Computed values

Experimentally, unstrained AlN (P63mc) has a band gap of 6.02 eV. With HSE06+D3(BJ)-ATM, we obtain for w-AlN (at a (0001) biaxial strain of +2.4%) a calculated maximum gap around the Fermi energy of 5.022 eV and a calculated energy gap between occupied and unoccupied states of 5.022 eV.

With PBE+D4, we obtain for a neutral N vacancy (site 4 of 8) in C3Si3N8 in Pm (42-atom cell) a calculated maximum gap around the Fermi energy of 0.402 eV and a calculated energy gap between occupied and unoccupied states of 0.000 eV.

Measurements on Ga0.75Al0.25As (alloy, F-43m) find a band gap of 1.81 eV (film, 300 K, direct, reflectivity). With MS2, we obtain for Ga3AlAs4 in P-4m2 (at a (001) biaxial strain of +1%) a calculated maximum gap around the Fermi energy of 1.081 eV and a calculated energy gap between occupied and unoccupied states of 1.081 eV.

Calculations on Se-site Sb (site 3 of 3) in SnGe3SSe3 in Pm (8.33% Sb doping) with DFT-LDA yield a calculated maximum gap around the Fermi energy of 0.462 eV and a calculated energy gap between occupied and unoccupied states of 0.000 eV.

Calculations on KLaSiS4 in P21/m with DFT (PBEsol) yield a calculated maximum gap around the Fermi energy of 2.462 eV and a calculated energy gap between occupied and unoccupied states of 2.462 eV.

With DFT-LDA, we obtain for a neutral S vacancy in Ga4Se3S in P3m1 (32-atom supercell) a calculated maximum gap around the Fermi energy of 0.364 eV and a calculated energy gap between occupied and unoccupied states of 0.202 eV.

Calculations on Cs2CdPbF6 in Fm-3m with hybrid DFT (HSE06) yield a calculated maximum gap around the Fermi energy of 5.078 eV and a calculated energy gap between occupied and unoccupied states of 5.078 eV.

Calculations on alpha-Ge3N4 with DFT (r2SCAN) yield a calculated maximum gap around the Fermi energy of 2.773 eV and a calculated energy gap between occupied and unoccupied states of 2.773 eV.

Calculations on Rb-site K (site 2 of 3) in Rb3CuO2 in P21/c (1 in every 12 substituted) with hybrid DFT (HSE06) yield a calculated maximum gap around the Fermi energy of 3.177 eV and a calculated energy gap between occupied and unoccupied states of 3.177 eV.

With DFT-LDA, we obtain for a neutral Cl vacancy (site 6 of 7) in Ba4ICl7 in Pm (24-atom cell) a calculated maximum gap around the Fermi energy of 3.522 eV and a calculated energy gap between occupied and unoccupied states of 0.035 eV.

With hybrid DFT (HSE06), we obtain for an ultrathin sheet of AsI3 a calculated maximum gap around the Fermi energy of 2.887 eV and a calculated energy gap between occupied and unoccupied states of 2.887 eV.

With r2SCAN+D3(BJ), we obtain for Be5O4S in R3m a calculated maximum gap around the Fermi energy of 1.283 eV and a calculated energy gap between occupied and unoccupied states of 1.283 eV.

Calculations on LiMnRhO4 in Imma with DFT (r2SCAN) yield a calculated maximum gap around the Fermi energy of 0.731 eV and a calculated energy gap between occupied and unoccupied states of 0.731 eV.

Calculations on a neutral Hf vacancy (site 1 of 2) in Hf3ZrO8 in Pmm2 (24-atom cell) with DFT (PBE) (remark: doubtful: the moment doesn't fit the electron count, so bands are partly filled on this k-mesh) yield a calculated maximum gap around the Fermi energy of 3.514 eV and a calculated energy gap between occupied and unoccupied states of 0.000 eV.

With HSE06@PBE, we obtain for a neutral O vacancy (site 1 of 6) in HfZr3O8 in Amm2 (24-atom cell) a calculated maximum gap around the Fermi energy of 3.756 eV and a calculated energy gap between occupied and unoccupied states of 2.006 eV.

Experiment gives Mo0.5W0.5Se2 (monolayer, P63/mmc) an optical gap of 1.63 eV (monolayer, 12 K, photoluminescence). Calculations on a neutral O interstitial defect in WMoSe4 in P-6m2 (24-atom supercell) with HSE06@PBE yield a calculated maximum gap around the Fermi energy of 1.126 eV and a calculated energy gap between occupied and unoccupied states of 1.126 eV.